DFT results

CoNi (space group Pmma)
functional: MACE-MPA-0 (machine-learned potential)
mean atomic volume: 10.9 Å3/atom

S8 Sn1 V1 W2 (space group Imm2), (010)-plane biaxial strain: -2.25%
functional: HSE06+D3(BJ)
theoretical band-gap energy: 0.00 eV

In3BN2P2 (space group P3m1), -3.6% biaxial strain in the (0001) plane
functional: r2SCAN
lattice strain perpendicular to the (0001) planes: 1.925 %

Ti3In5 (space group Pmmm)
functional: PET-OMat-S (machine-learned potential)
bulk modulus K: 82 GPa

O3 W1 (space group P4̄2₁m)
functional: LAK
remark: doubtful
harmonic mean of the directional hole effective masses: 1.681 mₑ

Pb7 S5 Se2 (space group C2/m), (001)-plane biaxial strain: +3%
functional: r2SCAN
theoretical Eg (direct): 0.734 eV

Ca2 O4 Ru1 (space group Cmce), at p = 8 GPa
functional: HSE06
largest atomic spin magnetic moment: 1.501 Bohr magnetons
measured: Ca2 O4 Ru1 (Pbca): ordered moment = 1.3 μB (for Ru, by neutron diffraction, on a powder)

Sr2RhCdN (space group P4/mmm)
functional: HSE06
remark: doubtful: it includes the strain energy of another functional's geometry
heat of formation: -0.46 eV/atom

Cu1 Pd1 Rh6 (space group C2)
functional: HSE06
density of states N(E) averaged over approximately EF ± 0.4 eV: 0.888 states/eV per atom

Mn1 Pd6 Rh1 (space group Fmmm)
functional: PBEsol+DMFT
theoretical band-gap energy: 0.00 eV

Ba2SrO3 (space group C2/m), C2 order
functional: PBEsol
heat of formation: -2.69 eV/atom

FeCo3Pt (space group P21/m), -0.75% biaxial strain in the (001) plane
functional: HSE06
density of states N(E) averaged over approximately EF ± 0.2 eV: 0.293 states/eV per atom
spin polarization near the Fermi level: -39.39 %
largest atomic spin magnetic moment: 3.363 Bohr magnetons

Hf4 Se5 Sn1 Te5 (space group P3m1)
functional: HSE06
remark: doubtful: it includes the strain energy of another functional's geometry
heat of formation: -1.05 eV/atom

Pd2 S6 Si1 (space group C2/m)
functional: rev-vdW-DF2
remark: doubtful
CBM effective mass: 0.79 mₑ

Al1 C1 Zr3 (space group Pm3̄m), (001)-plane biaxial strain: +0.5%
functional: r2SCAN
theoretical band-gap energy: 0.00 eV

Ce1 Co3 Pu4 (space group I4/mcm)
functional: AM05
remark: doubtful
density of states N(E) averaged over approximately EF ± 0.4 eV: 3.024 states/eV per atom
spin polarization near the Fermi level: 63.05 %
largest atomic spin magnetic moment: 4.925 Bohr magnetons